Volume: theory against experiment

K2NaCo(CN)6 (P21/c)
- lab: 17.07 Å³/atom (296 K, diffraction)
- calculated, r²SCAN: 16.8 Å³/atom

C10H10Br8N2Sn (P-1)
- lab: 16.66 Å³/atom (293 K, diffraction)
- calculated, r2SCAN+rVV10: 15.9 Å³/atom

LiGdCl4 (I41/a)
- lab: 22.91 Å³/atom (diffraction)
- calculated, r2SCAN+rVV10: 22.58 Å³/atom
- calculated, r²SCAN: 23 Å³/atom
- calculated, GGA-PBE: 23.49 Å³/atom

monoclinic Gd2Mo3O12
- lab: 13.74 Å³/atom (300 K, diffraction)
- calculated, r²SCAN: 13.75 Å³/atom
- calculated, r2SCAN+U+rVV10: 13.52 Å³/atom
- calculated, HSE: 14.05 Å³/atom